Computed values

Compound; Space group; Case; experimental value; Functional; Remark; Result
MgHgCu; Imma; -; -; r2SCAN+D3(BJ); -; density of states within about 0.2 eV of the Fermi level 0.295 states/eV per atom
B2 CoFe; Pm-3m; under 10 GPa; CoFe (Pm-3m) at ambient pressure: volume 11.66 Å³/atom (diffraction); PBEsol; -; volume 11 Å³ per atom
SnSiO4; C2; -1.5% [010] uniaxial strain; -; PBEsol; -; calculated band gap 3.0 eV
SnSiGe2; P-4m2; -; -; MS2; doubtful: it includes the strain energy of another functional's geometry; formation energy 0.1 eV per atom
half-Heusler NbCoSb; F-43m; -; -; vdW-DF2; without LO-TO splitting; highest zone-center phonon 199 cm⁻¹
CuAu; Pm-3m; -; CuAu (P4/mmm): volume 14.39 Å³/atom (diffraction); PET-OMAD-S (machine-learned potential); -; volume 14 Å³ per atom
Ta2W2Mo3; C2/m; (001) in-plane biaxial strain of -0.8%; -; EAM (force field); -; volume 16 Å³ per atom
BiNbO4; Cmmm; -; BiNbO4 (Pnna): highest zone-centre phonon 894 cm⁻¹ (powder, Raman scattering at room temperature); SevenNet-l3i5 (machine-learned potential); without LO-TO splitting; highest zone-center phonon 708 cm⁻¹
ZrRuGe2Si2; C2; -3% [010] uniaxial strain; -; RPBE; -; calculated band gap 0.0 eV
NiSnNb2O8; C2/m; in the unit cell of NiSnV2O8; -; PBE; -; largest spin moment on one atom 1.555 μB
LuAgZnP2; P3m1; -1% uniaxial strain along [0001]; -; HSE06@PBE; -; calculated smallest direct gap 1.599 eV
fcc Co; -; -; bulk modulus 182 GPa (300 K); PBE; -; bulk modulus 215 GPa
Mn3GaN; Pm-3m; (001) in-plane biaxial strain of +1.5%; -; PBE; -; magnetic moment 0.6 μB per atom
HfTa2NbSi4; Pmm2; -; -; revTPSS; doubtful: it includes the strain energy of another functional's geometry; formation energy -0.4 eV per atom
Ge2ZrTiO6; Pmm2; -; -; r2SCAN; -; electron effective mass 0.42 electron masses
rock-salt NaBr; Fm-3m; -; volume 26.65 Å³/atom (305 K, diffraction); PBE; -; volume 28 Å³ per atom
SnSi9; I-4; -; -; PBE; -; volume 22 Å³ per atom
Sb2ScAlO6; Pmm2; -; -; rev-vdW-DF2; -; formation energy -2.3 eV per atom
EuSrO2; P2/m; +3.6% uniaxial strain along [001]; -; PET-OMat-S (machine-learned potential); -; "energy relative to the unstrained cell 9.345 meV/atom; uniaxial stress, positive in tension 4.833 GPa"
AgAlSSe; R3m; -1.5% biaxial strain in the (0001) plane; -; r2SCAN+D3(BJ); -; "energy relative to the unstrained cell 2.384 meV/atom; mean in-plane stress, positive in tension -1.091 GPa"
TiSnS4; P-3m1; (0001) in-plane biaxial strain of +0.8%; -; LDA; -; volume 20 Å³ per atom
TiRu3Al6; Amm2; -; -; r2SCAN; -; longest distance from Al to its first shell of neighbours 3.114 Å
rosiaite (PbSb2O6); -; (10-10) in-plane biaxial strain of +1.6%; unstrained PbSb2O6 (P-31m): refractive index 2.092 (at 589 nm, in the basal plane, immersion in Cargille liquids); PBEsol; -; "lowest optical phonon at the zone centre (negative if imaginary) 61.85 cm⁻¹; mean electronic relative permittivity 4.530; long-wavelength refractive index (mean over directions) 2.128"
Sr3Hf2TaO9; P-3m1; -; -; SevenNet-0 (machine-learned potential); -; "shear modulus (Hill average) 72.59 GPa; Young's modulus (Hill average) 189.0 GPa; elastic constant C11 250.5 GPa; elastic constant C12 104.7 GPa; elastic constant C13 121.8 GPa; elastic constant C33 233.4 GPa"